Computed values

trigonal MgCd3STe3(11-20) slab (P3m1, no. 156), film thickness 6.7 Å
functional: HSE06
calculated minimum direct band gap: 2.709 eV

rhombohedral Li6UO6 (hexalithium uranate) (R-3m, no. 166), (10-11) facet, film thickness 5.2 Å
functional: r2SCAN+SOC
calculated minimum direct band gap: 2.140 eV

monoclinic Ca2MoO5 (calcium molybdenum oxide) (C2, no. 5), (100) facet, film thickness 4.3 Å
functional: r2SCAN
calculated minimum direct band gap: 3.269 eV

LiCdBO3 (P-1)
functional: HSE06
calculated minimum direct band gap: 4.299 eV

orthorhombic InCdBr3 (indium cadmium bromide) (Pnma, no. 62), (001) facet, film thickness 15.1 Å
functional: HISS
calculated minimum direct band gap: 3.118 eV

alpha-SnO (P4/nmm), sheet, 3 layers
functional: LDA
calculated minimum direct band gap: 1.795 eV
experimental value: bulk SnO (P4/nmm): smallest direct gap 2.5 eV

AgVF6 (C2/m)
functional: r2SCAN
calculated minimum direct band gap: 1.062 eV

tetragonal CdHg2Te3 (cadmium mercury telluride) (I-4m2, no. 119), (100) facet, film thickness 6.9 Å
functional: HISS
calculated minimum direct band gap: 1.832 eV

orthorhombic In4AlP4Sb(010) slab (Imm2, no. 44), film thickness 8.4 Å
functional: N12
calculated minimum direct band gap: 0.788 eV

MgAs2O6 (P-31m), (11-20) surface, 4.8 Å film
functional: HSEsol
calculated minimum direct band gap: 3.918 eV

InGa5Te3Se3 (Cm), sheet, 2 layers
functional: r2SCAN+D3(BJ)+SOC
calculated minimum direct band gap: 1.660 eV

monoclinic Cd3Hg2S2Te3(010) slab (Cm, no. 8), film thickness 8.8 Å
functional: HSE03
calculated minimum direct band gap: 1.760 eV

Rb2NbO3F, (100)-oriented film, ~10 Å thick, outermost Rb replaced by Cs
functional: HSE06
calculated minimum direct band gap: 2.484 eV

K2CuCoH6, (11-20) film, about 11 Å thick (on the ordered crystal's own axes), with Br for the outermost H
functional: LDA
calculated minimum direct band gap: 0.346 eV

monoclinic BiGaO3 (bismuth gallium oxide) (P21/c, no. 14), (001) facet, film thickness 3.8 Å
functional: HSE06
calculated minimum direct band gap: 4.681 eV

tetragonal Cu2CrS4 (copper chromium sulfide) (I-42m, no. 121), 2D sheet, 3-layer-thick film
functional: HSE06
calculated minimum direct band gap: 1.498 eV

monoclinic Mo2SSe2Te (Cm, no. 8), 2D sheet, 3-layer-thick film
functional: HISS
calculated minimum direct band gap: 1.415 eV

monoclinic NbMoS3Se (Cm, no. 8), 2D sheet, 1 layer thick
functional: LDA
remark: doubtful: the gap is so narrow that the bands may be crossed or inverted
calculated minimum direct band gap: 0.179 eV

scheelite-type calcium molybdate(001) slab (I41/a, no. 88), film thickness 11.3 Å
functional: r2SCAN
calculated minimum direct band gap: 3.710 eV
experimental value: bulk CaMoO4 (tetragonal scheelite, I41/a): band gap 4.5 eV (single crystal, optical absorption)

MgAc2O4 (I4/mmm), (100) surface, 7.9 Å film
functional: HSE06
calculated minimum direct band gap: 3.616 eV

orthorhombic BaSr2O3 (barium strontium oxide) (Immm, no. 71), (100) facet, film thickness 5.5 Å
functional: HSE06
calculated minimum direct band gap: 1.987 eV

orthorhombic BaCaO2 (barium calcium oxide) (Pnma, no. 62), (010) facet, film thickness 5.5 Å
functional: HSEsol
calculated minimum direct band gap: 2.479 eV

monoclinic SrLa2SnO6 (strontium lanthanum tin oxide) (P21/c, no. 14)
functional: HSE06
calculated minimum direct band gap: 3.456 eV

orthorhombic Cu2SiS3(110) slab (Cmc21, no. 36), film thickness 16.3 Å
functional: EV93
calculated minimum direct band gap: 1.756 eV
experimental value: bulk Cu2SiS3 (Cc): band gap 2.56 eV (powder)

Pb3SnSe4, (110) film, about 12 Å thick ({100} on the underlying cubic axes), with Cd for the outermost Sn
functional: r2SCAN
calculated minimum direct band gap: 0.868 eV

rhombohedral NaAcTe2 (sodium actinium telluride) (R-3m, no. 166), (11-20) facet, film thickness 4.7 Å
functional: N12-SX
calculated minimum direct band gap: 3.197 eV

orthorhombic InAlBP3(010) slab (Imm2, no. 44), film thickness 7.4 Å
functional: r2SCAN
calculated minimum direct band gap: 0.831 eV

Pd2SeS3 (Pc), sheet, 3 layers
functional: HSE06
calculated minimum direct band gap: 1.744 eV

rhombohedral Ca2SCl2 (R-3m, no. 166), 2D sheet, 1 layer thick
functional: PBEsol+D3(BJ)
calculated minimum direct band gap: 4.148 eV

orthorhombic NaCuZrTe3 (sodium copper zirconium telluride) (Pnma, no. 62)
functional: HSE06
calculated minimum direct band gap: 0.655 eV

HgZnS2 (mercury zinc sulfide), (11-20)-oriented film, film thickness ~8 Å, plane indexed on the ordered lattice, Se replacing the outermost S atoms
functional: HSEsol
calculated minimum direct band gap: 2.294 eV

anti-K2NiF4-type K4OBr2
functional: HSEsol+SOC
calculated minimum direct band gap: 2.163 eV